MgCd2PAs (11-20) surface (P3m1), 6.3 Å film by HSE06@PBE → VBM depth below vacuum 5.28 eV
ordered Ga0.75Al0.25N (010) surface (Cm), 7.9 Å film by r²SCAN → VBM depth below vacuum 5.99 eV
InGa2As3 (I-4m2), (100) surface, 6.2 Å film by rVV10 → VBM depth below vacuum 4.94 eV
6H-CdI2 (P-3m1), sheet, 3 layers by HSE06+D3(BJ) → VBM depth below vacuum 6.92 eV
LiC (100) surface (Immm), 7.3 Å film by optB88-vdW → VBM depth below vacuum 6.07 eV
Sb2SeTe2 (R3m), atomically thin sheet, 3 layers by rev-vdW-DF2 (remark: doubtful) → VBM depth below vacuum 4.51 eV
sanmartinite (ZnWO4), (001) surface plane, 12.3 Å film by MS2 → VBM depth below vacuum 7.85 eV
YNbO4 (P2/c), (001) surface, 10.5 Å film by PBEsol → VBM depth below vacuum 7.22 eV
GaAlP2 (P-4m2), (100) surface, 5.8 Å film by PBE → VBM depth below vacuum 5.57 eV
ordered In0.5Ga0.5Sb (11-20) surface (P3m1), 6.7 Å film by PBE → VBM depth below vacuum 4.75 eV
InS, atomically thin sheet by LDA → VBM depth below vacuum 6.55 eV
Ga5AlP6 (Cm), (010) surface, 11.5 Å film by HSE06@PBE → VBM depth below vacuum 5.84 eV
CaHgF4 (Cmmm), (100) surface, 10.9 Å film by rSCAN → VBM depth below vacuum 8.27 eV
HfZrS4 (C2/m), sheet, 1 layer by optB86b-vdW → VBM depth below vacuum 6.49 eV
GaAlAs2 (Cm), (010) surface, 6.0 Å film by HSE06@PBE → VBM depth below vacuum 5.80 eV
ordered In0.5Al0.5P0.5Sb0.5 (11-20) surface (R3m), 10.8 Å film by PBE+D3(BJ) → VBM depth below vacuum 4.99 eV
ordered PbS0.5Se0.5 (11-20) surface (R-3m), 8.5 Å film by rev-vdW-DF2 → VBM depth below vacuum 4.81 eV
PbCdSSe (11-20) surface (R3m), 4.0 Å film by PBEsol → VBM depth below vacuum 5.13 eV
Ga3PSb2 (I-4m2), (100) surface, 4.2 Å film by PBEsol+D3 → VBM depth below vacuum 4.78 eV
B1 MgSe (001) surface, 10.9 Å film by PBEsol → VBM depth below vacuum 5.40 eV
AlBN2 (010) surface (Pmc21), 15.1 Å film by HSE06 → VBM depth below vacuum 6.03 eV
Cd3Br4Cl2 (P-1), sheet, 2 layers by r2SCAN+D3(BJ) → VBM depth below vacuum 7.70 eV
GaP (110) surface, 3.9 Å film by LDA → VBM depth below vacuum 5.70 eV [measured: ionisation energy = 5.95 eV ((110) face)]
Li2FeCoO4 (010) surface (C2/m), 5.6 Å film by PBEsol → VBM depth below vacuum 4.66 eV